[r²SCAN+U shifted to the HSE06 gap] BaLa3Ni2O8 [No. 38]: static refractive index n(0) = 2.59, high-frequency dielectric constant ε_∞ = 6.70, refractive index n (λ = 589 nm) = 1.99, long-wavelength birefringence = 0.576, optical anisotropy Δn (589 nm) = 0.429, threshold energy for direct absorption of 1 per micrometer = 1.46 eV
[r²SCAN] Mg8AgZn2 [No. 71]: absorptive part of the interband relative permittivity at 3 eV = 6.2, absorptive part of the interband relative permittivity at 5 eV = 1.1
[r²SCAN+rVV10] MoHS [No. 11]: reflectivity (450 nm) = 31 %, reflectivity (550 nm) = 32 %, reflectivity (633 nm) = 32 %, reflectivity (650 nm) = 32 %
[r²SCAN+rVV10] GaAs [No. 136]: hole effective mass in the ab plane = 0.41 m₀, m_h* (∥ c) = 0.86 m₀ [experiment: GaAs (phase not stated): hole mass 0.082 m_e (4 K); GaAs (zincblende, F-43m): hole mass 0.45 m_e]
[r²SCAN+rVV10] C14H13AgBF4N5 [P-1]: effective mass m_n* for electrons 15° away from the a axis = 6.8 m₀, electron effective mass along an axis tilted 10 degrees from [11−1] = 12 m₀
[r²SCAN] Ag5Al6 [Cm]: elastic constant C11 = 127 GPa, elastic constant C12 = 83.4 GPa, elastic constant C13 = 89.9 GPa, elastic constant C22 = 143 GPa, elastic constant C23 = 75.7 GPa, elastic constant C33 = 132 GPa
[r²SCAN] Ti3Pd2Sn3 [No. 189]: heat of formation = -0.46 eV/atom
[r²SCAN] Er2CoSi2 [No. 12]: absorptive part of the interband relative permittivity at 3 eV = 12, absorptive part of the interband relative permittivity at 5 eV = 9.1
[r²SCAN+rVV10] Cs2Al2Si3S10 [No. 43]: energy above the convex hull = 18 meV per atom, cohesive energy per atom = 4.36 eV/atom, mass density = 2.66 g/cm^3
[r²SCAN] Hf2Ga2Al [No. 12]: average Hf Bader charge = 1.28 e, average Ga Bader charge = -1.64 e, average Al Bader charge = 0.72 e
[r²SCAN+U] Sr2CrO4 [No. 33]: theoretical minimum direct band gap = 2.06 eV [experiment: Sr2CrO4 (I4/mmm): band gap 0.3 eV (film, in-plane optical conductivity)]
[r²SCAN] Pd2Pt3Cu [P-3m1]: theoretical VBM–CBM gap = 0.00 eV